Calculated properties

Q: What does PBE+D3(BJ) give for SbVSe₄ in P-6m2, no. 187?
A: The atomic volume is 22.3 Å³/atom.

Q: What does PBEsol give for Rb2NaFeF6 in Fm-3m?
A: The atomic volume is 15.0 Å³/atom.
When it is measured, the volume is 15.15 Å³/atom (293 K, diffraction).

Q: What does MACE-MPA-0 (machine-learned potential) give for MnP-type vanadium arsenide (+1% biaxial strain in the (010) plane)?
A: The atomic volume is 15.4 Å³/atom.

Q: What does PBE+D3(BJ) give for WSTe in P-6m2, no. 187 (P3m1 order with 30% unlike pairs)?
A: The atomic volume is 20.5 Å³/atom.

Task: estimate the PET-OMat-S (machine-learned potential) result for HfMoN2 in P-6m2.
Answer: atomic volume 12.6 Å³/atom

Q: What does r²SCAN give for indium monosulfide (InS) in I4/mcm, no. 140?
A: The atomic volume is 25.6 Å³/atom.
Measurements on InS (Pnnm) find a volume of 23.29 Å³/atom (diffraction).

Q: What does PBE+D3(BJ) give for TaReSe₄ in P-6m2, no. 187?
A: The atomic volume is 20.3 Å³/atom.

Q: What does PW91 give for rocksalt lead(II) selenide in Fm-3m, no. 225 (-1.6% biaxial strain in the (001) plane)?
A: The atomic volume is 29.0 Å³/atom.
As measured, unstrained PbSe (Fm-3m) has a volume of 28.71 Å³/atom (diffraction).

Q: What does PBEsol give for Cd₆S₃SeTe₂ in P3m1, no. 156 (+1.5% uniaxial strain along [11-20])?
A: The atomic volume is 28.4 Å³/atom.

Q: What does r²SCAN give for zincblende magnesium selenide?
A: The atomic volume is 26.2 Å³/atom.

Q: What does PBE give for RbO₄I in F-43m, no. 216 (at 6 GPa)?
A: The atomic volume is 20.1 Å³/atom.
Experiment gives RbO4I (I41/a) at ambient pressure a volume of 19.04 Å³/atom (diffraction).

Q: What does PBEsol give for NbSi3C4 in P3m1?
A: The atomic volume is 11.3 Å³/atom.

Q: What does PET-OMAD-S (machine-learned potential) give for molybdenum monoboride (MoB) in I4₁/amd, no. 141?
A: The atomic volume is 10.2 Å³/atom.
Experimentally, it has a volume of 10.23 Å³/atom (diffraction).

Task: estimate the PW91 result for Sr₂Pd₅Cd₅ in P-6m2, no. 187.
Answer: atomic volume 21.6 Å³/atom

Task: estimate the rev-vdW-DF2 result for CdGe2I6 in P-3m1 (+1% biaxial strain in the (0001) plane).
Answer: atomic volume 36.4 Å³/atom

Q: What does PBEsol give for In2AlAsSb2 in P3m1 (at 2 GPa)?
A: The atomic volume is 29.5 Å³/atom.

Task: estimate the PBE result for CaCu5-type lanthanum pentanickel.
Answer: atomic volume 14.6 Å³/atom
In experiments on LaNi5 (P6/mmm), the volume is 14.42 Å³/atom (diffraction).

Q: What does revPBE give for SiGeO4 in Cmmm?
A: The atomic volume is 9.1 Å³/atom.

Q: What does GFN1-xTB (tight binding) give for Ga₆PAs₅ in P3m1, no. 156 (+2.4% biaxial strain in the (10-10) plane)?
A: The atomic volume is 24.5 Å³/atom.

Task: estimate the MACE-MPA-0 (machine-learned potential) result for Al₂PN in P-4m2, no. 115.
Answer: atomic volume 14.8 Å³/atom

Q: What does EAM (force field) give for AgCu₁₁Al₄ in P-4m2, no. 115 (at 3 GPa) (remark: doubtful: it relaxed to a cell whose proportions differ from the given one's by over 8%)?
A: The atomic volume is 13.2 Å³/atom.

Task: estimate the LDA result for Nb₂Se₅ in I4/mmm, no. 139.
Answer: atomic volume 38.4 Å³/atom

Task: estimate the PBE+D3(BJ) result for Bi₃SbSe₃Te₃ in R3m, no. 160.
Answer: atomic volume 30.2 Å³/atom

Task: estimate the LAK result for Mg₂AsCl in R3m, no. 160 (-1.5% biaxial strain in the (0001) plane).
Answer: atomic volume 26.4 Å³/atom

Q: What does PBE give for AlGa3Sb4 in P3m1 (at 4 GPa)?
A: The atomic volume is 27.9 Å³/atom.

Q: What does LAK give for ScInN₂ in P3m1, no. 156?
A: The atomic volume is 15.5 Å³/atom.

Q: What does PBEsol give for TaVS₅ in Cmmm, no. 65?
A: The atomic volume is 31.1 Å³/atom.

Q: What does PBE give for Y2ScInN4 in Cm (-1.5% uniaxial strain along [100])?
A: The atomic volume is 13.5 Å³/atom.

Q: What does MACE-MPA-0 (machine-learned potential) give for AlNO₄ in I-4, no. 82?
A: The atomic volume is 11.3 Å³/atom.

Q: What does PBE+U give for CaMnGe₂O₆ in C2/c, no. 15?
A: The atomic volume is 12.9 Å³/atom.

Task: estimate the PBE result for niobium germanium carbide (Nb₂GeC) in P3m1, no. 156.
Answer: atomic volume 17.4 Å³/atom

Task: estimate the PBEsol result for Sr₂TiCoO₆ in P4/mmm, no. 123.
Answer: atomic volume 11.1 Å³/atom